Simulation summary

Experiment gives unstrained ZnS (P63mc) a band gap of 3.87 eV. With GW (G0W0@PBE), we obtain for wurtzite ZnS [P63mc] (-0.5% biaxial strain in the (0001) plane) a computed E_g (direct) of 3.228 eV.

Calculations on GaAlN2 [P3m1] with HSE06@PBE yield a computed E_g (direct) of 4.113 eV.

With GW (G0W0@PBE), we obtain for Cs2ClBr [R-3m] a computed E_g (direct) of 6.968 eV.

With PBE+D3, we obtain for monoclinic AlGa2In3N6 [Cm] a computed E_g (direct) of 0.801 eV.

Calculations on trigonal Al3PAsSb [P3m1] with DFT-PBEsol yield a computed E_g (direct) of 0.629 eV.

Calculations on Ga4NPAs2 [I-4] (+2% biaxial strain in the (001) plane, other dimensions held) with HSE06@PBE yield a computed E_g (direct) of 0.898 eV.

With HSE06@PBE, we obtain for HfGeSi2O8 [Pmmm] a computed E_g (direct) of 3.495 eV.

With DFT-PBEsol, we obtain for orthorhombic ZrHfO4 [Pmmn] (applied [100]–[001] shear of +6.75%) a computed E_g (direct) of 4.229 eV.

With WC, we obtain for orthorhombic MoWO6 [Cmm2] (uniaxial strain ∥ [001]: -3%) a computed E_g (direct) of 1.479 eV.

Experiment gives unstrained MgCl2 (R-3m) a band gap of 9.2 eV. Calculations on α-MgCl2 [R-3m] (+3% biaxial strain in the (0001) plane, other dimensions held) with HSE06@PBE yield a computed E_g (direct) of 6.581 eV.

With DFT-HSE06, we obtain for rhombohedral WSrBa2O6 [R-3] a computed E_g (direct) of 4.460 eV.

Calculations on trigonal Zn5CdS6 [P3m1] ((0001) in-plane biaxial strain of +1%) with HSE06@PBE yield a computed E_g (direct) of 2.532 eV.

Calculations on hexagonal SiGe [P-6m2] ((0001) in-plane biaxial strain of -0.8%) with PBE0 yield a computed E_g (direct) of 1.988 eV.

In experiments on KO3Cl (P21/m), the band gap is 8.0 eV (reflection and photoemission yield spectra). With GW (G0W0@PBE), we obtain for KO3Cl phase II [R3m] a computed E_g (direct) of 8.502 eV.

Calculations on trigonal CdPbTe2 [P3m1] with PBEsol0 yield a computed E_g (direct) of 2.534 eV.

With GW (G0W0@PBE), we obtain for tetragonal TaScO4 [P-4m2] a computed E_g (direct) of 4.413 eV.

In experiments on PbPS3 (P21/c), the band gap is 2.57 eV. With r2SCANh, we obtain for monoclinic PbPS3 [P21/c] a computed E_g (direct) of 3.258 eV.

Measurements on Ta2O5 (Amm2) find a band gap of 4.0 eV (powder, diffuse reflectance). With DFT-r2SCAN, we obtain for orthorhombic Ta2O5 [Cmmm] a computed E_g (direct) of 3.277 eV.

Experiment gives unstrained NbNaO3 (Pbcm) a smallest direct gap of 4.45 eV (295 K, spectroscopic ellipsometry). Calculations on rhombohedral NbNaO3 [R3m] (applied [1-100]–[11-20] shear of +6.75%) with HSE06@PBE (remark: doubtful: the cells may differ in a second way, such as a distortion that only some of them made, so their differences needn't come from the stated change) yield a computed E_g (direct) of 4.799 eV.

With r2SCANh, we obtain for trigonal MgSr2BaGe2O8 [P-3m1] ((0001) in-plane biaxial strain of -4.5%) a computed E_g (direct) of 5.479 eV.

With GW (G0W0@PBEsol), we obtain for AlBN2 [R3m] a computed E_g (direct) of 5.484 eV.

Calculations on trigonal AlBaSiH [P3m1] with GW (G0W0@LDA) yield a computed E_g (direct) of 1.395 eV.

Calculations on monoclinic AlIn5N6 [Cm] with DFT-r2SCAN yield a computed E_g (direct) of 0.334 eV.

With DFT-PBE, we obtain for orthorhombic ZrHf2GeO8 [Amm2] a computed E_g (direct) of 2.837 eV.